{"compound": "ilmenite-type LN", "space_group": "R-3, No. 148", "system": "substitutional Ir on the Nb site (Ir_Nb), 1 in 8", "method": "r2SCAN0", "remark": "doubtful", "theoretical largest Eg near the Fermi energy [eV]": 2.709, "experiment": "undoped LiNbO3 (phase not stated): band gap 4.19 eV (6 K, indirect, optical absorption)"}
{"compound": "HgCd5Se3Te3", "space_group": "P3m1, No. 156", "system": "neutral Te vacancy (V_Te) (site 3 of 3), 36-atom cell", "method": "HSE06 hybrid DFT", "theoretical largest Eg near the Fermi energy [eV]": 0.785, "theoretical HOMO-LUMO energy gap ΔEHL [eV]": 0.785}
{"compound": "Ga3B4P7", "space_group": "I-4m2, No. 119", "system": "substitutional Al on the B site (Al_B) (site 1 of 2), 25% Al", "method": "HSE06 hybrid DFT", "theoretical largest Eg near the Fermi energy [eV]": 1.022, "theoretical HOMO-LUMO energy gap ΔEHL [eV]": 1.022}
{"compound": "strontium tin oxide", "space_group": "Imma, No. 74", "system": "substitutional Si on the Sn site (Si_Sn), 12.5% Si", "method": "r2SCAN meta-GGA", "theoretical largest Eg near the Fermi energy [eV]": 2.385, "theoretical HOMO-LUMO energy gap ΔEHL [eV]": 2.385, "experiment": "undoped SrSnO3 (Pnma): band gap 4.1 eV"}